{"compound": "Ba6SiGeO10", "space_group": "I-42m, No. 121", "system": "(110)-plane biaxial strain: -0.5%", "method": "DFT (PBEsol)", "volume [Å³ per atom]": 17}
{"compound": "PbLaScO4", "space_group": "I4mm, No. 107", "system": "[001] axis strained uniaxially by -1.5%", "method": "DFT (PBE)", "remark": "doubtful", "hole mass (harmonic mean over directions) [m_e]": 1.039}
{"compound": "WNbC2", "space_group": "R-3m, No. 166", "method": "SCAN", "theoretical band gap [eV]": 0.0}
{"compound": "CoTiCu2", "space_group": "Pmmm, No. 47", "method": "DFT-LDA", "density of states within about 0.2 eV of the Fermi level [states/eV per atom]": 0.667, "mean Fermi velocity [10⁵ m/s]": 3.064, "largest spin moment on one atom [μB]": 0.000}
{"compound": "LuPd4P2", "space_group": "P42/mnm, No. 136", "method": "SevenNet-l3i5 (machine-learned potential)", "volume [Å³ per atom]": 16}
{"compound": "Cd3Mg3SSe5", "space_group": "P3m1, No. 156", "method": "DFT (PBE)", "elastic constant C13 [GPa]": 32.04, "elastic constant C33 [GPa]": 73.66, "elastic constant C44 [GPa]": 13.79, "Poisson's ratio (Hill average)": 0.348, "longitudinal speed of sound in a polycrystal [km/s]": 3.994, "transverse speed of sound in a polycrystal [km/s]": 1.926}
{"compound": "ordered Sn0.25Si0.25Ge0.5", "space_group": "R3m, No. 160", "system": "(0001)-plane biaxial strain: +2.4%", "method": "DFT (PBE)", "lattice constant a [Å]": 4.272, "lattice constant c [Å]": 20.34, "density [g/cm³]": 4.524, "mean distance to the nearest neighbour [Å]": 2.513, "shortest distance from Si to its first shell of neighbours [Å]": 2.419, "longest distance from Si to its first shell of neighbours [Å]": 2.568}
{"compound": "KSrWNbO6", "space_group": "F-43m, No. 216", "method": "DFT (PBEsol)", "density of states within about 0.2 eV of the Fermi level [states/eV per atom]": 0.234}
{"compound": "Co2Ni2GeSi3", "space_group": "Pm", "system": "+2.4% biaxial strain in the (001) plane", "method": "GFN1-xTB (tight binding)", "energy relative to the unstrained cell [meV/atom]": 8.841, "mean in-plane stress, positive in tension [GPa]": 3.826}
{"compound": "4H-SiC", "method": "PBE0@PBE", "theoretical smallest direct gap [eV]": 5.068, "experimental value": "SiC (3C, F-43m): smallest direct gap = 6.0 eV (298 K)"}
{"compound": "MgCd5S3Te3", "space_group": "Pm, No. 6", "method": "DFT (PBE)", "volume [Å³ per atom]": 30}
{"compound": "Ta3NbV2N6", "space_group": "P321, No. 150", "system": "(0001)-plane biaxial strain: -1.6%", "method": "DFT (PBEsol)", "volume [Å³ per atom]": 10}
{"compound": "TaWO4", "space_group": "Pmn21, No. 31", "method": "DFT (PBEsol)", "density of states within about 0.4 eV of the Fermi level [states/eV per atom]": 0.379}
{"compound": "NaCu2Br3", "space_group": "Cmcm, No. 63", "method": "DFT (PBEsol)", "theoretical smallest direct gap [eV]": 1.363}
{"compound": "TiWRu2", "space_group": "P4/mmm, No. 123", "method": "PET-OMat-S (machine-learned potential)", "bulk modulus [GPa]": 250}
{"compound": "CdMnTe2", "space_group": "P-3m1, No. 164", "method": "LDA (VWN)", "theoretical band gap [eV]": 0.0, "experimental value": "CdMnTe2 (alloy, F-43m): band gap = 2.1 eV (293 K, optical absorption edge)"}